Calculated properties

Compound, Space group, System, Method, Remark, Atomic volume [Å3/atom], measured
ZrSi2, Fddd, -, PET-MAD-S 1.6 (machine-learned potential), -, 16.7, ZrSi2 (Cmcm): volume 16.79 Å³/atom (diffraction)
PdNi3, "P4/mmm, #123", -1.2% uniaxial strain along [110], MEAM (force field), -, 12.0, -
Pb3C2Ge, "P3m1, #156", -, PET-OMat-S (machine-learned potential), -, 23.5, -
SnGe7Se8, "Cm, #8", +1% uniaxial strain along [100], rev-vdW-DF2, -, 24.1, -
LuTiSeO6, P312, at 4 GPa, DFT (PBE), -, 11.5, -
HfZr3C4, "C2/m, #12", -, r2SCAN meta-GGA, -, 12.9, -
Ti3VO8, Cm, -1% biaxial strain in the (001) plane, r2SCAN meta-GGA, -, 11.7, -
B2 RuSi, -, -, DFT (PBEsol), -, 12.3, -
Bi2FeAlO6, "R3, #146", +2% biaxial strain in the (0001) plane, r2SCAN meta-GGA, not the ground state, 12.2, -
Ag2In, "Amm2, #38", -, vdW-DF, -, 21.7, -
orthorhombic perovskite ScAlO3, -, +0.75% biaxial strain in the (010) plane, rigid-ion Morse (force field), -, 9.6, "unstrained ScAlO3 (Pnma): volume 9.30 Å³/atom (293 K, diffraction)"
Cd2ZnN2, "I4/mmm, #139", +1.5% uniaxial strain along [110], PET-OMAD-S (machine-learned potential), -, 14.4, -
Cs2TlBiF6, "Fm-3m, #225", -, DFT (PBE), -, 24.6, volume 23.01 Å³/atom (diffraction)
1T-HfSe2, "P-3m1, #164", at 4 GPa, DFT-LDA, -, 21.6, -
Pb2TiSnO6, "I4mm, #107", -0.8% biaxial strain in the (001) plane, DFT (PBEsol), -, 12.8, -
K6MnCl8, "Fm-3m, #225", -, DFT (PBE), -, 32.5, -
TaNbCN, P4/mmm, -1.2% biaxial strain in the (001) plane, r2SCAN meta-GGA, -, 10.7, -
GeSi4, "R3m, #160", -1.5% uniaxial strain along [11-20], GFN1-xTB (tight binding), -, 22.2, -
NiTi2S4, "C2/m, #12", -, revPBE, -, 16.7, -
InTe, P63/mmc, -, PET-OMAD-S+D3(BJ) (machine-learned potential), -, 32.9, InTe (Fm-3m): volume 29.22 Å³/atom (diffraction)
SiO2, Fd-3m, -, DFT (PBEsol), -, 17.1, volume 15.04 Å³/atom (diffraction)
B2 AlPd, "Pm-3m, #221", +1.6% uniaxial strain along [110], revPBE, -, 14.9, -
PbB2GeO6, "R-3, #148", -, DFT (PBE), -, 11.6, -
cubic ZnTe, -, +2% biaxial strain in the (111) plane, DFT (PBE), -, 30.4, unstrained ZnTe (F-43m): volume 28.22 Å³/atom (diffraction)
δ-Ni5Ga3, -, +2% uniaxial strain along [001], PET-OMAD-S (machine-learned potential), -, 11.5, unstrained Ni5Ga3 (Cmmm): volume 11.92 Å³/atom (diffraction)
Ge5S2Se3, "R-3m, #166", -, PET-OMat-S (machine-learned potential), -, 21.7, -
zinc-blende AlSb, -, +1% biaxial strain in the (001) plane, DFT (PBE), -, 30.6, unstrained AlSb (F-43m): volume 28.86 Å³/atom (diffraction)
Pd2SiO4, "Fd-3m, #227", -, DFT (PBEsol), -, 10.9, -
HfGeO4, "P-421m, #113", -, revTPSS, -, 11.1, HfGeO4 (I41/a): volume 10.34 Å³/atom (diffraction)
FeIr3, "Pm-3m, #221", -, optB88-vdW, not the ground state, 14.1, -
Zn7SSe6, "Imm2, #44", +2.4% uniaxial strain along [100], Stillinger-Weber (force field), -, 22.6, -
cubic Rb2Se, -, -, SCAN, -, 43.1, volume 42.97 Å³/atom (diffraction)